DFT results

| compound | space group | method | estimated energy of Ce³⁺'s 5d-4f emission [eV] |
|---|---|---|---|
| B2LaLuO6 | Pmc21 | an estimate of Ce³⁺'s light (r²SCAN+U ΔSCF and a learned potential's force constants, scaled to measurement) | 3.51 |
| BaGa2Mg2N4 | P4/m | an estimate of Ce³⁺'s light (r²SCAN+U ΔSCF and a learned potential's force constants, scaled to measurement) | 2.17 |
| GdO9Ta3 | P21/m | an estimate of Ce³⁺'s light (PBEsol ΔSCF and a learned potential's force constants, scaled to measurement) | 2.88 |
| GdI4K | P2/m | an estimate of Ce³⁺'s light (PBEsol ΔSCF and a learned potential's force constants, scaled to measurement) | 2.94 |